Calculated properties

## CO$_{2}$ [No. 5]
N12 results
average electronic part of the relative permittivity: 2.783
n$_{avg}$ (long-wavelength limit, mean over directions): 1.668
expt.: CO2 (solid, Pa-3): refractive index 1.41 (at 589 nm)

## CsKAsH [No. 156]
PBEsol results
remark: doubtful
average electronic part of the relative permittivity: 5.010
n$_{avg}$ (long-wavelength limit, mean over directions): 2.238

## BVO$_{4}$ [No. 141]
PBEsol results
remark: doubtful
average electronic part of the relative permittivity: 10.47
n$_{avg}$ (long-wavelength limit, mean over directions): 3.236

## LaAlSe$_{2}$ [No. 11]
PBEsol results
remark: doubtful
average electronic part of the relative permittivity: 14.21
n$_{avg}$ (long-wavelength limit, mean over directions): 3.769

## ZnHfF$_{6}$ [No. 148]
r²SCAN results
average electronic part of the relative permittivity: 2.199
n$_{avg}$ (long-wavelength limit, mean over directions): 1.483
double refraction (n$_{e}$ − n$_{o}$): 0.009

## MgCdZn$_{2}$Te$_{2}$Se$_{2}$ [No. 5]
r2SCAN+D3(BJ) results
average electronic part of the relative permittivity: 6.431
n$_{avg}$ (long-wavelength limit, mean over directions): 2.536

## ScTlSnBr6 [P312]
r²SCAN results
average electronic part of the relative permittivity: 4.139
n$_{avg}$ (long-wavelength limit, mean over directions): 2.034

## LiNaGa$_{2}$S$_{4}$ [No. 82]
PBEsol results
average electronic part of the relative permittivity: 4.827
n$_{avg}$ (long-wavelength limit, mean over directions): 2.197
double refraction (n$_{e}$ − n$_{o}$): 0.034

## RbGaCl$_{3}$ [No. 12]
PBEsol results
average electronic part of the relative permittivity: 2.673
n$_{avg}$ (long-wavelength limit, mean over directions): 1.635

## SnSi$_{5}$N$_{8}$ [No. 6]
AM05 results
average electronic part of the relative permittivity: 4.544
n$_{avg}$ (long-wavelength limit, mean over directions): 2.132

## BaSrO$_{4}$ [No. 38]
PBEsol results
average electronic part of the relative permittivity: 3.002
n$_{avg}$ (long-wavelength limit, mean over directions): 1.733

## β-SrGeP$_{2}$O$_{8}$
r2SCAN+D3(BJ)-ATM results
average electronic part of the relative permittivity: 2.803
n$_{avg}$ (long-wavelength limit, mean over directions): 1.674

## LaTaO$_{4}$ [No. 36]
r²SCAN results
average electronic part of the relative permittivity: 4.692
n$_{avg}$ (long-wavelength limit, mean over directions): 2.166
expt.: LaTaO4 (monoclinic P21/c): electronic permittivity 4.63 (ceramic, 300 K, infrared reflectivity fit)

## Ag$_{2}$CuPS$_{4}$ [No. 82]
r2SCAN+D3(BJ) results
average electronic part of the relative permittivity: 7.411
n$_{avg}$ (long-wavelength limit, mean over directions): 2.722

## Sr$_{2}$ZnWO$_{6}$ [No. 87]
HLE16 results
average electronic part of the relative permittivity: 4.102
n$_{avg}$ (long-wavelength limit, mean over directions): 2.025
double refraction (n$_{e}$ − n$_{o}$): 0.011

## Na$_{3}$Li$_{5}$S$_{4}$ [No. 6]
PBEsol results
average electronic part of the relative permittivity: 4.020
n$_{avg}$ (long-wavelength limit, mean over directions): 2.005